DFT results

crystal, symmetry, expt., method, result
barium disulfide (BaS2), C2/c, "density 3.84 g/cm³ (YbS2 type, single crystal, X-ray density, X-ray diffraction)", HSE06, calculated least direct gap 2.77 eV; density 3.75 g/cm³; energy above competing phases -29 meV/atom
CsThTe4, Cmcm, -, r2SCAN+rVV10, volume 40.9 Å³ per atom
CaCd2, P63/mmc, -, r2SCAN, volume 24.9 Å³ per atom
Y3Au2, P4/mbm, "volume 25.38 Å³/atom (293 K, diffraction)", LDA, volume 23.6 Å³ per atom